PdNa2C2 (P-3m1) was studied in HSE06@PBE, where its calculated largest spacing between adjacent energy levels near the Fermi level equals 1.572 eV and its calculated energy separation between the highest filled and lowest empty states equals 1.572 eV. Measurements on it find a smallest direct gap of 2.09 eV (powder, diffuse reflectance).

Within HSE06@PBE, ZrGeO4 (P4/nbm) is found to have a calculated largest spacing between adjacent energy levels near the Fermi level of 5.723 eV and a calculated energy separation between the highest filled and lowest empty states of 5.723 eV.

The point defect Cl_Se in W4S7Se (P3m1) (substitution level 1/4) was studied in PBE0, where its calculated largest spacing between adjacent energy levels near the Fermi level equals 0.483 eV and its calculated energy separation between the highest filled and lowest empty states equals 0.000 eV.

In2PAs (P-4m2) was studied in HSE, where its calculated largest spacing between adjacent energy levels near the Fermi level equals 1.031 eV and its calculated energy separation between the highest filled and lowest empty states equals 1.031 eV.

TiSnPb2O6 (Pm) was studied in HSEsol, where its calculated largest spacing between adjacent energy levels near the Fermi level equals 3.003 eV and its calculated energy separation between the highest filled and lowest empty states equals 3.003 eV.

The point defect As_Se in rock-salt PbSe (substitution level 1/16) was studied in mBJ, where its calculated largest spacing between adjacent energy levels near the Fermi level equals 0.634 eV and its calculated energy separation between the highest filled and lowest empty states equals 0.000 eV. Experiment gives undoped PbSe (halite, Fm-3m) a band gap of 0.27 eV.

The point defect Vac_Y× in Al2YN3 (P-3m1) (periodic cell with 24 atoms) was studied in LDA (remark: doubtful: the moment doesn't fit the electron count, so bands are partly filled on this k-mesh), where its calculated largest spacing between adjacent energy levels near the Fermi level equals 0.770 eV and its calculated energy separation between the highest filled and lowest empty states equals 0.000 eV.

The point defect Ga_Ge (site 2 of 2) in Ge5SiN8 (I-4) (substitution level 1/10) was studied in LDA, where its calculated largest spacing between adjacent energy levels near the Fermi level equals 2.136 eV and its calculated energy separation between the highest filled and lowest empty states equals 0.000 eV.

GaB4P5 (Cm) was studied in GGA-PBE (remark: doubtful: the k-points may have missed a band edge, or a crossing of bands), where its calculated largest spacing between adjacent energy levels near the Fermi level equals 0.564 eV and its calculated energy separation between the highest filled and lowest empty states equals 0.564 eV.

Within HSE03, the point defect Mn_Li (site 1 of 2) in InScLi2O4 (I-4m2) (substitution level 1/8) (remark: doubtful: the moment doesn't fit the electron count, so bands are partly filled on this k-mesh) is found to have a calculated largest spacing between adjacent energy levels near the Fermi level of 2.020 eV, a calculated energy separation between the highest filled and lowest empty states of 0.000 eV, a net spin magnetisation per cell of 5 μ_B and a largest on-site spin moment of 4.208 μ_B.

sanmartinite (WZnO4) was studied in r²SCAN, where its calculated largest spacing between adjacent energy levels near the Fermi level equals 3.116 eV and its calculated energy separation between the highest filled and lowest empty states equals 3.116 eV.

Within r2SCAN+rVV10, the point defect Sn_As (site 1 of 3) in Al5PAs3Sb (R3m) (substitution level 1/12) is found to have a calculated largest spacing between adjacent energy levels near the Fermi level of 0.655 eV and a calculated energy separation between the highest filled and lowest empty states of 0.000 eV.

The point defect As_Se in Sn2ZrS5Se (P3m1) (substitution level 1/4) was studied in PBE0 (remark: doubtful), where its calculated largest spacing between adjacent energy levels near the Fermi level equals 0.255 eV, its net spin magnetisation per cell equals 1 μ_B and its largest on-site spin moment equals 0.260 μ_B.

Pb substituting for Li in LiHS (Ama2) (1 in 16) was studied in HSE06@PBE, where its calculated largest spacing between adjacent energy levels near the Fermi level equals 2.379 eV, its calculated energy separation between the highest filled and lowest empty states equals 1.040 eV, its net spin magnetisation per cell equals 1 μ_B and its largest on-site spin moment equals 0.151 μ_B.

Within vdW-DF-C09, 2H-WS2 (P63/mmc) (under +2% of biaxial strain in the (0001) plane) is found to have a calculated largest spacing between adjacent energy levels near the Fermi level of 0.850 eV and a calculated energy separation between the highest filled and lowest empty states of 0.850 eV. Measurements on unstrained WS2 (layer-type, P63/mmc) find a band gap of 1.35 eV.

An ultrathin sheet of MoSSe was studied in HSE06@PBE, where its calculated largest spacing between adjacent energy levels near the Fermi level equals 1.959 eV and its calculated energy separation between the highest filled and lowest empty states equals 1.959 eV.

LiAlH4 (I41/a) was studied in HSE06@PBE, where its calculated largest spacing between adjacent energy levels near the Fermi level equals 4.902 eV and its calculated energy separation between the highest filled and lowest empty states equals 4.902 eV.

The point defect Vac_Ge× in GeSi2O6 (C2) (periodic cell with 36 atoms) was studied in GGA-PBE, where its calculated largest spacing between adjacent energy levels near the Fermi level equals 3.483 eV and its calculated energy separation between the highest filled and lowest empty states equals 0.171 eV.

The point defect Vac_Al× in Al2Ga5Sb7 (Imm2) (periodic cell with 28 atoms) was studied in r²SCAN (remark: doubtful: the moment doesn't fit the electron count, so bands are partly filled on this k-mesh), where its calculated largest spacing between adjacent energy levels near the Fermi level equals 0.286 eV and its calculated energy separation between the highest filled and lowest empty states equals 0.000 eV.

Within GGA-PBE, the point defect Vac_Al× in AlInScN3 (P3m1) (periodic cell with 24 atoms) (remark: doubtful: the moment doesn't fit the electron count, so bands are partly filled on this k-mesh) is found to have a calculated largest spacing between adjacent energy levels near the Fermi level of 1.440 eV and a calculated energy separation between the highest filled and lowest empty states of 0.000 eV.

The point defect S_Br in InBr (Cmcm) (8.33% S doping) was studied in rev-vdW-DF2, where its calculated largest spacing between adjacent energy levels near the Fermi level equals 0.608 eV and its calculated energy separation between the highest filled and lowest empty states equals 0.000 eV. In experiments on undoped InBr (Cmcm), the band gap is 2.13 eV (single crystal, 2 K, wavelength-modulated absorption).

V substituting for Ti in Sr2PbTiO6 (P4mm) (1 in 4) was studied in GGA-PBE, where its calculated largest spacing between adjacent energy levels near the Fermi level equals 0.444 eV and its calculated energy separation between the highest filled and lowest empty states equals 0.000 eV.

The point defect Vac_S× (next to 3 Al and 1 In) in Al4InCuS8 (R3m) (periodic cell with 28 atoms) was studied in HSEsol, where its calculated largest spacing between adjacent energy levels near the Fermi level equals 0.675 eV and its calculated energy separation between the highest filled and lowest empty states equals 0.675 eV.

The point defect In_Sn in alpha-SnS (6.25% In doping) was studied in HSEsol, where its calculated largest spacing between adjacent energy levels near the Fermi level equals 0.424 eV and its calculated energy separation between the highest filled and lowest empty states equals 0.000 eV. When undoped SnS (herzenbergite, Pnma) is measured, the band gap is 1.1 eV (indirect).